## Ba₄Te₃O (space group Pm3̄m, #221)
PET-MAD-S 1.6+D3(BJ) (machine-learned potential) results
remark: without LO-TO splitting
highest-frequency Γ mode without LO–TO splitting: 137 1/cm

## CaAlYZn (space group P4mm, #99)
PET-OMat-S (machine-learned potential) results
bulk modulus B: 47 GPa

## AgSbSn (space group Amm2, #38)
PBEsol results
remark: without LO-TO splitting
highest-frequency Γ mode without LO–TO splitting: 111 1/cm

## Na₃PTe₄ (space group I4̄3m, #217)
HLE17 results
direction-averaged hole mass mh (harmonic mean): 0.749 m_0

## Zr₃IrRhNiAl₃ (space group P6̄, #174)
LDA results
near-Fermi-level density of states (DOS, window half-width ≈ 0.2 eV): 0.487 states/eV per atom

## BiAsS (space group C2/m), at 1 GPa
HSE06+D3(BJ) results
remark: doubtful
calculated E_gap: 0.26 eV

## Rb₂RuClBr₅ (space group I4mm, #107)
PET-OMat-S (machine-learned potential) results
bulk modulus B: 10 GPa

## SrMgIn3 (space group I-4m2)
PBEsol results
heat of formation: -0.35 eV atom⁻¹

## CdCuOS (space group P4/nmm, #129)
HSE06 results
remark: doubtful: it relaxed to a cell whose proportions differ from the given one's by over 8%
calculated E_gap: 0.00 eV

## InGa₃N₂As₂ (space group P3m1, #156)
PET-MAD-S 1.6 (machine-learned potential) results
shear modulus (VRH average): 33.19 GPa
E_VRH: 88.72 GPa
stiffness matrix element C11: 121.0 GPa
stiffness matrix element C12: 55.98 GPa
stiffness matrix element C13: 74.88 GPa
stiffness matrix element C33: 188.8 GPa

## Na₂TeO₄ (space group I4/mmm, #139)
r²SCAN results
static dielectric constant κ: 37.4

## Ta₂CrIr (space group P4/mmm, #123), ε_biax = -3.6% in the (001) plane
LDA results
near-Fermi-level density of states (DOS, window half-width ≈ 0.2 eV): 0.646 states/eV per atom
average band velocity magnitude at EF: 3.697 10⁵ m/s
elastic strain energy: 31.15 meV per atom
half-trace of the in-plane stress tensor (compression negative): -10.27 GPa

## Ag₂ZnPbS₄ (space group I4̄, #82), ε_biax = -1.5% in the (001) plane
SOGGA results
remark: doubtful: differences from other cells or methods may come from unequal k-meshes, smearings or other settings; without LO-TO splitting
highest-frequency Γ mode without LO–TO splitting: 303 1/cm

## Al₂NP (space group P3m1, #156), ε_biax = -0.8% in the (112̄0) plane
GAM results
V/N: 14.9 Å3/atom

## B₂NP (space group P4̄m2, #115)
MS2 results
calculated E_gap: 0.90 eV

## Eu₄SSe₂Te (space group Cmmm, #65)
SevenNet-0 (machine-learned potential) results
shear modulus (VRH average): 23.80 GPa
E_VRH: 59.38 GPa
νH: 0.247
longitudinal sound velocity vl (polycrystalline): 3.311 km/s
polycrystalline shear wave velocity: 1.919 km/s
Debye temperature from elastic wave velocities: 204.7 K

## Mg2CuInS4 (space group I-42m)
r²SCAN results
remark: doubtful
direction-averaged hole mass mh (harmonic mean): 0.819 m_0

## Cd2Hg4Se3S3 (space group P1)
r²SCAN results
lowest zone-centre optic mode frequency (negative when imaginary): 20.57 1/cm

## NaLi₂BiBr₆ (space group R3̄, #148), ε_biax = +2.25% in the (0001) plane
HSE06 results
calculated minimum direct band gap: 4.264 eV

## In₄SiGe₃O₁₄ (space group R3̄m, #166)
r²SCAN+D3(BJ)-ATM results
V/N: 10.2 Å3/atom

## CsCl-type MnRh
r²SCAN results
V/N: 13.8 Å3/atom
measured: volume = 14.10 Å³/atom (diffraction)

## ZnAlBO₄ (space group I4̄, #82), under biaxial strain of +1.6% in the (001) plane, other dimensions fixed
HSE06 results
calculated minimum direct band gap: 6.103 eV

## AlB₃N₄ (space group P4̄3m, #215), external pressure of 8 GPa
PBEsol results
remark: without LO-TO splitting
highest-frequency Γ mode without LO–TO splitting: 1046 1/cm

## Zr₃NiO (space group Cmcm, #63), ε_biax = -0.75% in the (010) plane
optB88-vdW results
near-Fermi-level density of states (DOS, window half-width ≈ 0.2 eV): 0.706 states/eV per atom